1. cubic CdRuSc2 [Pm-3m]: r²SCAN+rVV10 volume 18.6 Å^3/atom
2. AlZr3N5 [Pnma]: r2SCAN volume 12.8 Å^3/atom
3. monoclinic LaSbTe3 [P21/m]: r²SCAN+rVV10 volume 32.2 Å^3/atom
4. rhombohedral HfY3SrN5 [R3m]: r2SCAN volume 14.6 Å^3/atom
5. monoclinic ZrAlLaO5 [P21/c]: r2SCAN volume 13.7 Å^3/atom
6. orthorhombic Al2AgFe [Pmmn]: r2SCAN volume 14.0 Å^3/atom
7. rhombohedral V2Ta4Sr5Ba2O21 [R32]: r2SCAN volume 13.1 Å^3/atom
8. triclinic MoGa2BaS6 [P1]: r2SCAN volume 26.2 Å^3/atom
9. orthorhombic Al2ScN3 [Imm2]: r2SCAN volume 10.9 Å^3/atom
10. tetragonal GaCsTe2 [I-42d]: HSE06 volume 40.5 Å^3/atom [measured: GaCsTe2 (C2/c): volume = 38.40 Å³/atom (diffraction)]
11. cubic AgSbO3 [Pn-3]: r²SCANh volume 13.8 Å^3/atom [measured: AgSbO3 (Fd-3m): volume = 13.44 Å³/atom (298 K, diffraction)]
12. tetragonal VTi2LiN4 [I-4m2]: r2SCAN volume 8.9 Å^3/atom
13. orthorhombic PdCoSr [Pnma]: r2SCAN volume 21.9 Å^3/atom
14. LiCaSb [P4/nmm]: r2SCAN volume 25.0 Å^3/atom
15. orthorhombic Mo3C2 [Pmn21], spin-unpolarized: r2SCAN volume 11.7 Å^3/atom
16. monoclinic CoWO7Se [P21]: r²SCAN+U+rVV10 volume 13.6 Å^3/atom
17. tetragonal BeFeSi [P4/nmm]: r2SCAN volume 9.9 Å^3/atom
18. tetragonal Bi2PdSr [P4/nmm], spin-unpolarized: r2SCAN volume 28.9 Å^3/atom
19. hexagonal Ta3Ti3N5 [P63mc]: r2SCAN volume 10.7 Å^3/atom
20. trigonal Cu6Mo [P3]: r2SCAN volume 12.1 Å^3/atom
21. Fr2TlSb [Fm-3m]: r2SCAN volume 47.6 Å^3/atom
22. monoclinic SnGd2O4 [P21/c]: r²SCAN+rVV10 volume 15.5 Å^3/atom
23. tetragonal ZnCr2Sc [P4mm]: r2SCAN volume 15.8 Å^3/atom
24. tetragonal Ir3TaCu2S8 [I-42m]: HSE06 volume 17.3 Å^3/atom
25. trigonal Hg2OS [P3]: r²SCAN+rVV10 volume 22.7 Å^3/atom
26. mullite-type Fe4Bi2O9: r2SCAN volume 13.6 Å^3/atom [measured: volume = 13.43 Å³/atom (diffraction)]
27. orthorhombic RuCuO3 [Imm2]: r2SCAN volume 10.1 Å^3/atom
28. monoclinic Al3ScB4O12 [C2]: r2SCAN volume 7.8 Å^3/atom
29. hexagonal SnIn11 [P6/mmm]: r2SCAN volume 26.6 Å^3/atom
30. HfSnO4 [Pca21]: r²SCAN+rVV10 volume 11.0 Å^3/atom
31. monoclinic Ir2RuO7 [Cc]: r²SCAN+rVV10 volume 10.5 Å^3/atom
32. TiVS2 [P-3m1]: r2SCAN volume 15.7 Å^3/atom